DFT results

Compound, Space group, Theory, Heat of formation [eV per atom], measured
CsCaP, P4/nmm, GGA-PBE, -0.82, -
(PSCl3)(SCl3)(PCl6), "P3, trigonal", r2SCAN+D4, -0.58, -
PbF4, I4/mmm, r2SCAN+rVV10, -2.07, "formation enthalpy -225.1 kcal/mol (single crystal, 298 K)"
zircon-type lutetium(III) phosphate, -, r²SCAN, -3.26, "formation enthalpy -1956 kJ/mol (powder, 298.15 K, oxide-melt solution calorimetry)"
SrCoSi2O6, "C2/c, monoclinic", GGA-PBEsol, -2.49, -
Ti2Ta3Al2C3, R-3m, r²SCAN, -0.71, -
LiSc4Sn4, "P21/c, monoclinic", GGA-PBE, -0.58, -
tetragonal bismuth cobaltate, "P4mm, tetragonal", r2SCAN+U, -1.27, -